First-principles data

VGeSb (I4mm) | SCAN | V/N: 16.8 Å³ per atom
orthorhombic W4Mo (Fmmm), +2.4% axial strain in the [010] direction | PET-OMAD-S (machine-learned potential) | V/N: 15.8 Å³ per atom
monoclinic AuTlI2Br2 (C2/c) | vdW-DF-C09 | V/N: 32.9 Å³ per atom
Co4Ni4As3P (I4mm) | MACE-MPA-0 (machine-learned potential) | V/N: 12.2 Å³ per atom
tetragonal TaNi (P4/nmm) | HSE06 | V/N: 14.2 Å³ per atom
orthorhombic RbCuO2 (Cmcm) | WC | V/N: 19.5 Å³ per atom [observed: volume 19.50 Å³/atom (diffraction)]
monoclinic InGaO2 (C2/c) | MACE-MPA-0 (machine-learned potential) | V/N: 18.4 Å³ per atom
tetragonal NiAu3 (I4/mmm) | r2SCAN | V/N: 15.8 Å³ per atom
LaScS2 (R3m) | PET-OMat-S (machine-learned potential) | V/N: 21.7 Å³ per atom
tetragonal ScNi2Si2 (I4/mmm) | optPBE-vdW | V/N: 14.1 Å³ per atom
orthorhombic TiTaMo4 (Cmmm) | PET-MAD-S 1.6 (machine-learned potential) | V/N: 16.2 Å³ per atom
orthorhombic Ag2Au (Cmcm) | PET-OMAD-S (machine-learned potential) | V/N: 16.7 Å³ per atom
orthorhombic CsNaAuBi (Ama2) | PBEsol | V/N: 37.1 Å³ per atom
hexagonal WZrGe2 (P-6m2) | PBEsol | V/N: 17.0 Å³ per atom
hexagonal ScAlB4 (P6/mmm), 1:1 superlattice | r2SCAN+D3(BJ) | V/N: 9.0 Å³ per atom
BaHfIrAl (F-43m) | PBEsol | V/N: 20.1 Å³ per atom